compound; symmetry; case; method; remark; result; experimental value
Pb₂CGe; R3m, no. 160; (11-20)-oriented surface, 4.0 Å film; DFT-PBE; -; ionization potential 4.42 eV; -
In₃NPAs; P3m1, no. 156; substitutional O on the N site (O_N), 1 in 4; DFT-PBE; -; substitution energy -3.04 eV; -
H₈AsPF₂; Cm, no. 8; -; SevenNet-l3i5+D3(BJ) (machine-learned potential); -; formation energy -0.37 eV/atom; -
SnGeO₄; P-42₁m, no. 113; (100)-oriented surface, 7.0 Å film; DFT-HSE06; -; computed band gap 3.13 eV; -
W₃MoSi₈; Cmmm, no. 65; (010)-oriented surface, 11.7 Å film; DFT-r2SCAN; -; work function 4.56 eV; -
Hf₂Si₃C₅; P3m1, no. 156; substitutional Zr on the Hf site (Zr_Hf) (site 1 of 2), 1 in 8; DFT-r2SCAN; -; "computed widest gap near the Fermi level 1.456 eV; computed gap between filled and empty levels 1.456 eV"; -
β-germanium nitride; P6₃/m, no. 176; -; PET-OMAD-S (machine-learned potential); -; "shear modulus (Hill average) 79.08 GPa; Young's modulus (Hill average) 207.5 GPa; elastic constant C11 293.0 GPa; elastic constant C12 152.3 GPa; elastic constant C13 92.72 GPa; elastic constant C33 396.2 GPa"; Ge3N4 (γ, spinel, Fd-3m): shear modulus = 141 GPa (nanoindentation)
WGeSi; I4mm, no. 107; neutral Ge-on-W antisite defect (Ge_W), 27-atom cell; DFT-PBEsol; -; density of states within about 0.4 eV of the Fermi level 0.247 states/eV per atom; -
MgZnO₂; Pmn2₁, no. 31; under +0.8% of biaxial strain in the (001) plane ({0001} on the underlying hexagonal axes); DFT-PBE; -; "lattice constant a 3.328 Å; lattice constant b 5.719 Å; lattice constant c 5.191 Å"; -
Na₂TaNbO₆; R3, no. 146; neutral vacancy on the Nb sublattice (V_Nb), 40-atom cell; AM05; -; "computed widest gap near the Fermi level 3.184 eV; computed gap between filled and empty levels 0.000 eV"; -
RuCoGeSi; P2₁, no. 4; (100)-oriented surface, 13.9 Å film; DFT-r2SCAN; doubtful: it includes the strain energy of another functional's geometry; surface energy 1.86 J/m2; -
HfZrO4; Pc; -; DFT-PBEsol; -; formation energy -3.54 eV/atom; -
chalcopyrite magnesium silicon phosphide; -; (110)-oriented surface, 8.1 Å film; DFT-PBEsol; -; electron affinity 4.34 eV; -
beta-silicon nitride; -; (0001)-oriented surface, 4.4 Å film; HSE06@PBE; -; electron affinity 4.15 eV; Si3N4 (amorphous): electron affinity = 2 eV
CdCl2; R-3m; sheet, 5 layers; PBE0@PBE; -; electron affinity 3.68 eV; -
TiO₂ (titanium dioxide); P3₂21, no. 154; (10-11)-oriented surface, 7.8 Å film; DFT-PBEsol; -; "mean distance to the nearest neighbour 1.806 Å; distance between the film's outermost nuclei 5.204 Å; shortest distance between two atoms 1.793 Å"; -
chalcopyrite magnesium silicon nitride; I-42d, no. 122; neutral vacancy on the Mg sublattice (V_Mg), 32-atom cell, from the pure elements; DFT-PBEsol; -; formation energy 5.92 eV; -
Ga₈Se₇S; Cm, no. 8; two-dimensional crystal, 1 layer; PBE+D3(BJ); doubtful; electron affinity 3.80 eV; -
WMo₂Si₆; C222, no. 21; (001)-oriented surface, 13.2 Å film; DFT-PBEsol; -; surface energy 2.21 J/m2; -
BaNa₉; P-6m2, no. 187; (11-20)-oriented surface, 3.9 Å film; DFT-PBE; -; work function 2.72 eV; -
Hf₅ZrN₆; C2/m, no. 12; -; rev-vdW-DF2; -; density of states within about 0.4 eV of the Fermi level 0.300 states/eV per atom; -
tellurantimony (antimony telluride); -; two-dimensional crystal, 2 layers; r2SCAN+D3(BJ); -; electron effective mass 0.10 m_e; -
CdI2-type magnesium iodide; -; -; r2SCAN+D3(BJ); -; volume 34.3 Å³/atom; volume = 34.18 Å³/atom (150 K, diffraction)
Bi₂Sb₂SeTe₅; Cm, no. 8; two-dimensional crystal, 1 layer; DFT (LDA); doubtful; electron affinity 4.54 eV; -
Au; Fm-3m; (111) surface, 18.8 Å film; DFT-PBEsol; -; work function 5.27 eV; work function = 5.3 eV (single crystal, (111) face)
In₂GaSb₃; Imm2, no. 44; (010)-oriented surface, 20.7 Å film; PW91; -; electron affinity 4.24 eV; -
TaNbAsP; Imm2, no. 44; -; PET-OMat-S (machine-learned potential); -; volume 16.9 Å³/atom; -
Pt₂Si (diplatinum silicide); I4/mmm, no. 139; neutral interstitial Pt (Ptᵢ), 24-atom cell, Pt-rich; PET-MAD-S 1.6 (machine-learned potential); doubtful; formation energy 3.17 eV; -
RuCuAl4; P4/mmm; neutral Cu vacancy, 24-atom cell; DFT-PBEsol; -; density of states within about 0.4 eV of the Fermi level 0.388 states/eV per atom; -
CuAl2-type Ta₂Ni; I4/mcm, no. 140; (101)-oriented surface, 7.5 Å film; DFT-PBE; -; computed band gap 0.00 eV; bulk Ta2Ni (C16, I4/mcm): band gap = 0 eV (a metal, no gap)
rutile GeO2; P42/mnm; -; HSE06@PBE; -; computed band gap 3.42 eV; band gap = 4.6 eV (rutile, single crystal, spectroscopic ellipsometry)
CuInSn₂O₆; R3, no. 146; -; PBE+U; -; computed band gap 0.00 eV; -